* CuIrTi2 (P4/mmm, no. 123): PET-OMat-S (machine-learned potential) VRH shear modulus G 54.85 GPa, polycrystalline Young's modulus (Hill) 148.5 GPa, c11 213.4 GPa, c12 161.3 GPa, c13 141.9 GPa, c33 207.8 GPa
* Ni6Pt3Fe2Mn (Pmm2, no. 25): MACE-MPA-0 (machine-learned potential) VRH shear modulus G 96.94 GPa, polycrystalline Young's modulus (Hill) 251.4 GPa, Poisson's ratio (Hill) 0.297, vL (polycrystal) 5.264 km/s, vt (polycrystal) 2.830 km/s, Debye temperature (elastic) 404.0 K
* Pd4SiGe3 (Pm, no. 6): MACE-MPA-0 (machine-learned potential) VRH shear modulus G 43.69 GPa, polycrystalline Young's modulus (Hill) 116.4 GPa
* Ti2HfSiO8 (Pmmm, no. 47): SevenNet-l3i5 (machine-learned potential) VRH shear modulus G 101.5 GPa, polycrystalline Young's modulus (Hill) 265.0 GPa, Poisson's ratio (Hill) 0.306, vL (polycrystal) 8.064 km/s, vt (polycrystal) 4.265 km/s, Debye temperature (elastic) 644.6 K
* Cu2SiO3 (Cmc21, no. 36): GGA-PBE VRH shear modulus G 17.03 GPa, polycrystalline Young's modulus (Hill) 46.31 GPa
* Ni7CoGe4Si4 (Pm, no. 6): SevenNet-0 (machine-learned potential) VRH shear modulus G 35.78 GPa, polycrystalline Young's modulus (Hill) 99.55 GPa, Poisson's ratio (Hill) 0.391, vL (polycrystal) 5.322 km/s, vt (polycrystal) 2.252 km/s, Debye temperature (elastic) 323.7 K
* GaInP2 (P3m1, no. 156): GFN1-xTB (tight binding) VRH shear modulus G 32.61 GPa, polycrystalline Young's modulus (Hill) 84.86 GPa, c11 115.2 GPa, c12 49.67 GPa, c13 41.00 GPa, c33 148.1 GPa
* HfZr4NbN6 (Cm): PET-MAD-S 1.6 (machine-learned potential) VRH shear modulus G 119.5 GPa, polycrystalline Young's modulus (Hill) 302.6 GPa, Poisson's ratio (Hill) 0.267, vL (polycrystal) 6.684 km/s, vt (polycrystal) 3.771 km/s, Debye temperature (elastic) 547.5 K
* HfVNb2N4 (P2/m): PET-OMat-S (machine-learned potential) VRH shear modulus G 120.5 GPa, polycrystalline Young's modulus (Hill) 314.6 GPa, Poisson's ratio (Hill) 0.305, vL (polycrystal) 6.861 km/s, vt (polycrystal) 3.634 km/s, Debye temperature (elastic) 548.5 K
* FeTiLa2O6 (P4/mmm, no. 123): SevenNet-l3i5 (machine-learned potential) VRH shear modulus G 56.32 GPa, polycrystalline Young's modulus (Hill) 149.3 GPa, c11 206.0 GPa, c12 108.6 GPa, c13 98.04 GPa, c33 262.9 GPa
* titanium orthosilicate (P2, no. 3): SevenNet-l3i5+D3(BJ) (machine-learned potential) VRH shear modulus G 16.74 GPa, polycrystalline Young's modulus (Hill) 37.44 GPa
* w-indium(III) nitride: GGA-PBE (remark: doubtful) VRH shear modulus G 52.94 GPa, polycrystalline Young's modulus (Hill) 138.8 GPa, c11 199.8 GPa, c12 93.95 GPa, c13 76.40 GPa, c33 208.2 GPa; vs measured: C12 104 GPa (298 K); InN (P63mc): C11 225 GPa (film, grazing-incidence inelastic x-ray scattering), C13 108 GPa (film, grazing-incidence inelastic x-ray scattering), C33 265 GPa (film, grazing-incidence inelastic x-ray scattering)
* hafnium orthosilicate (F-43m, no. 216): PET-MAD-S 1.6+D3(BJ) (machine-learned potential) VRH shear modulus G 20.11 GPa, polycrystalline Young's modulus (Hill) 56.84 GPa, c11 126.8 GPa, c12 100.9 GPa, c44 26.98 GPa; vs measured: HfSiO4 (I41/amd): Young's modulus 297 GPa (powder, nanoindentation)
* NbTaLiKO6 (R3, no. 146): SevenNet-l3i5+D3(BJ) (machine-learned potential) VRH shear modulus G 33.42 GPa, polycrystalline Young's modulus (Hill) 86.99 GPa, c11 197.9 GPa, c12 102.8 GPa, c13 22.46 GPa, c33 76.86 GPa
* wurtzite ZnSe (P63mc): DFT-LDA VRH shear modulus G 28.04 GPa, polycrystalline Young's modulus (Hill) 74.01 GPa, c11 107.7 GPa, c12 53.92 GPa, c13 41.30 GPa; vs measured: ZnSe (F-43m): shear modulus 29.1 GPa; ZnSe (zincblende, F-43m): Young's modulus 67 GPa
* SnSiC2 (R3m, no. 160): DFT-LDA VRH shear modulus G 122.4 GPa, polycrystalline Young's modulus (Hill) 296.4 GPa, c11 350.8 GPa, c12 87.87 GPa, c13 64.33 GPa
* ScGaO3 (P3m1, no. 156): MACE-MPA-0+D3(BJ) (machine-learned potential) VRH shear modulus G 52.73 GPa, polycrystalline Young's modulus (Hill) 131.6 GPa, c11 283.8 GPa, c12 104.8 GPa, c13 35.79 GPa, c33 70.09 GPa
* B3NPAs (Cm): MACE-MPA-0 (machine-learned potential) VRH shear modulus G 96.51 GPa, polycrystalline Young's modulus (Hill) 248.7 GPa, Poisson's ratio (Hill) 0.288, theoretical Vickers hardness (Hv, empirical model) 14.57 GPa, vL (polycrystal) 9.041 km/s, vt (polycrystal) 4.932 km/s
* AlScY6N8 (C2/m, no. 12): PET-MAD-S 1.6+D3(BJ) (machine-learned potential) VRH shear modulus G 108.5 GPa, polycrystalline Young's modulus (Hill) 266.7 GPa
* Ga4InN5 (R3m, no. 160): PET-OMat-S (machine-learned potential) VRH shear modulus G 90.98 GPa, polycrystalline Young's modulus (Hill) 227.3 GPa, c11 289.5 GPa, c12 84.81 GPa, c13 68.83 GPa, c33 337.1 GPa
* Mo5WC6 (Amm2, no. 38): MACE-MPA-0 (machine-learned potential) VRH shear modulus G 163.6 GPa, polycrystalline Young's modulus (Hill) 429.9 GPa, Poisson's ratio (Hill) 0.314, vL (polycrystal) 7.804 km/s, vt (polycrystal) 4.065 km/s, Debye temperature (elastic) 622.7 K
* zincblende gallium(III) antimonide, at 4 GPa: PET-OMat-S+D3(BJ) (machine-learned potential) VRH shear modulus G 29.87 GPa, polycrystalline Young's modulus (Hill) 78.08 GPa, c11 93.34 GPa, c12 54.34 GPa, c44 39.77 GPa; vs measured: GaSb (F-43m) at ambient pressure: C11 88.5 GPa (single crystal, 298 K, adiabatic); GaSb (cubic, F-43m) at ambient pressure: C12 40.3 GPa; GaSb (sphalerite, F-43m) at ambient pressure: Young's modulus 76 GPa; GaSb (zincblende, F-43m) at ambient pressure: shear modulus 35.4 GPa (isotropic polycrystal average), C44 43.3 GPa (single crystal)
* HfPbBa2O6 (P4/mmm, no. 123): MACE-MPA-0 (machine-learned potential) VRH shear modulus G 71.15 GPa, polycrystalline Young's modulus (Hill) 179.8 GPa, c11 237.8 GPa, c12 72.37 GPa, c13 72.28 GPa, c33 233.3 GPa
* GaAlN2 (R-3m): PET-OMat-S (machine-learned potential) VRH shear modulus G 155.3 GPa, polycrystalline Young's modulus (Hill) 375.1 GPa, c11 480.0 GPa, c12 103.9 GPa, c13 58.64 GPa, c33 520.9 GPa